| Compound | Space group | Method | V/N [A^3/atom] | measured |
|---|---|---|---|---|
| Ti8C2N | C2/m, #12 | MACE-MPA-0 (machine-learned potential) | 14 | - |
| BeCu3S4 | P-43m | MACE-MPA-0 (machine-learned potential) | 17 | - |
| Ga4BNP4 | Cm, #8 | PBEsol | 16 | - |
| BaHfSe3 | Cmcm, #63 | PBEsol | 29 | - |
| UB2 (uranium diboride) | P6/mmm, #191 | r²SCAN | 11 | volume = 11.28 Å³/atom (diffraction) |
| HfZr5Ru4 | P4/mmm, #123 | PBEsol | 18 | - |
| KCdSbCl6 | P312 | PBEsol | 31 | - |
| La3Pd2Au3 | Cmcm, #63 | r²SCAN | 24 | - |